According to DFT-PBEsol, CuTaS3 (Pnma) (+1.2% biaxial strain in the (001) plane) has a lattice constant a of 9.494 Å, a lattice constant b of 3.510 Å, a lattice constant c of 11.58 Å, a density of 5.864 g/cm³, a mean distance to the nearest neighbour of 2.270 Å and a shortest distance from S to its first shell of neighbours of 2.259 Å. In experiments on CuTaS3 (Pnma), a = 9.49, b = 3.53, c = 11.82 Å (diffraction, on the paper's own axes).

According to DFT-PBEsol, InVO3 (R3c) (-3.6% uniaxial strain along [0001]) has a lattice constant a of 5.344 Å, a lattice constant c of 13.15 Å, a density of 6.548 g/cm³, a mean distance to the nearest neighbour of 1.999 Å, a shortest distance from O to its first shell of neighbours of 1.970 Å and a longest distance from O to its first shell of neighbours of 2.354 Å.